PET-MAD-S 1.6 (machine-learned potential) predicts that Zr4IrZn3 (space group Pmmm) (remark: doubtful: it relaxed to a cell whose proportions differ from the given one's by over 8%) has a lowest q = 0 optical phonon frequency ν_opt (minus sign if imaginary) of 34.32 cm-1.
DFT-r2SCAN predicts that CdAlSbTe (space group R3m) has an isotropic shear modulus μ (Hill approximation) of 22.44 GPa, a Young's modulus (Voigt–Reuss–Hill average) of 58.18 GPa, an elastic modulus C11 of 80.25 GPa, an elastic modulus C12 of 31.16 GPa and an elastic modulus C13 of 28.30 GPa.
TASK gives 3R-NbS₂ (space group R3m) a ⟨v_F⟩ of 2.243 10⁵ m/s.
PET-OMat-S (machine-learned potential) gives Y3PdZn2 (space group P4/mmm) (-2.4% uniaxial strain along [001]) an atomic volume of 22.2 Å3/atom.
When unstrained Ag (Fm-3m) is measured, the volume is 16.87 Å³/atom (diffraction). DFT-PBEsol gives Ag (space group Im-3m) (+2.4% uniaxial strain along [001]) an atomic volume of 16.7 Å3/atom.
DFT-PBEsol gives ordered Sc₀.₂₅Al₀.₇₅N (space group R3m) (keeping the GaAl₃N₄ lattice) an elastic modulus C11 of 360.8 GPa, an elastic modulus C12 of 176.3 GPa, an elastic modulus C13 of 138.3 GPa, an elastic modulus C33 of 449.7 GPa and an elastic modulus C44 of -8.97 GPa.
vdW-DF2 gives LaCoSi₂ (space group Cmcm) (keeping the LaRhSi₂ lattice) a near-Fermi-level density of states (DOS, window half-width ≈ 0.2 eV) of 0.636 states/eV per atom.
DFT (LDA) predicts that IrCo₅ (space group P-62m) has a ΔE_f of 0.01 eV per atom.
DFT-PBEsol predicts that MnIrCoSn (space group F-43m) has an atomic volume of 14.2 Å3/atom.
DFT-r2SCAN gives TaPd9Ga2 (space group I4/mmm) (I4/mmm order with 67% unlike pairs) a ΔE_f of -0.50 eV per atom.
DFT-r2SCAN predicts that B6P3AsSb2 (space group P3m1) has a direction-averaged hole mass m_h (harmonic mean) of 0.270 mₑ, an isotropic shear modulus μ (Hill approximation) of 125.4 GPa, a Young's modulus (Voigt–Reuss–Hill average) of 287.8 GPa, an elastic modulus C11 of 309.5 GPa and an elastic modulus C12 of 51.76 GPa.
DFT-HSE06 predicts that Ti3Rh (space group Cmcm) has a Debye temperature (elastic) of 461.6 K.
DFT-r2SCAN gives Tl₆WO₁₂ (space group R-3) ([11-20]–[0001] shear strain: +2.25%) a theoretical smallest valence-to-conduction band gap at the same k-point of 0.538 eV.
DFT-PBEsol gives BeZnPb₂As₄ (space group C2) a theoretical bandgap energy of 0.00 eV.
DFT-PBEsol predicts that NaScSe₂ (space group P3m1) (keeping the CuScSe₂ lattice) has a direction-averaged hole mass m_h (harmonic mean) of 0.775 mₑ, an elastic modulus C11 of 119.1 GPa, an elastic modulus C12 of 83.96 GPa, an elastic modulus C13 of 101.8 GPa and an elastic modulus C33 of 129.8 GPa.
DFT-PBEsol gives V₂PdAg (space group P4/mmm) a compression modulus of 194 GPa.
DFT-r2SCAN predicts that HgGeBi₂ (space group I-42d) (uniaxial strain ∥ [110]: -0.8%) has an avg. transverse strain ε_T of 0.280 %.
DFT (LDA) predicts that ordered Mg₀.₂₅Zn₀.₇₅S₀.₂₅Te₀.₇₅ (space group R3m) has a direction-averaged hole mass m_h (harmonic mean) of 0.261 mₑ.
DFT-r2SCAN gives ZrTiAg8 (space group C2/m) a Debye temperature (elastic) of 243.8 K.
DFT-PBEsol gives PtS (space group P4₂/m) ([100]–[001] shear strain: +1.5%) (remark: doubtful: the gap is so narrow that the bands may be inverted) a direction-averaged hole mass m_h (harmonic mean) of 0.621 mₑ.
DFT-PBEsol predicts that ordered Mg₀.₂₅Cd₀.₂₅Zn₀.₅Se₀.₅S₀.₅ (space group Cm) has a low-frequency dielectric constant of 9.2.
DFT-r2SCAN predicts that TiCuAgF8 (space group P3m1) (at 4 GPa) has a near-E_F spin polarization of -56.88 %.
DFT-PBEsol predicts that FeIrMnGa (space group F-43m) has a net magnetic moment μ of 1.47 Bohr magnetons per atom.
DFT-HSE06 predicts that Na₂SrSiSe₄ (space group I-42m) has a ΔE_f of -1.26 eV per atom.
HSE03 predicts that HfMnIr₂ (space group Fm-3m) has an atomic volume of 15.9 Å3/atom.
DFT-r2SCAN gives PdGe₂ (space group Cmce) (keeping the CoGe₂ lattice) a near-Fermi-level density of states (DOS, window half-width ≈ 0.4 eV) of 0.288 states/eV per atom.
WC gives BaGa₂B₂S₇ (space group R32) a theoretical smallest valence-to-conduction band gap at the same k-point of 1.693 eV.
MS0 gives cinnabar (HgS) (space group P3221) a direction-averaged hole mass m_h (harmonic mean) of 0.972 mₑ.
PET-OMat-S (machine-learned potential) gives ordered FeCo₂Si₁.₅Ge₀.₅ (space group Pmm2) (uniaxial strain ∥ [001]: +2%) an E_strained − E_unstrained of 3.278 meV per atom and a uniaxial stress (+ tensile, − compressive) of 4.120 GPa.
In experiments on BaBiO3 (orthorhombic) at ambient pressure, the density is 7.88 g/cm³. DFT-r2SCAN predicts that cubic perovskite BaBiO₃ (at p = 6 GPa) has a unit cell dimension a of 4.310 Å, a D_calc of 8.177 g/cm^3, an average distance from each atom to its closest neighbor of 2.334 Å, a smallest first-neighbour distance of oxygen of 2.155 Å, a longest O bond length in the first coordination shell of 2.155 Å and a volume strain ε_V of -4.354 %.
DFT (LDA) predicts that AsSb2Te4 (space group R-3m) has a ΔE_f of -0.03 eV per atom.
LDA (VWN) predicts that CsCdSb (space group P6₃mc) has a theoretical bandgap energy of 0.00 eV.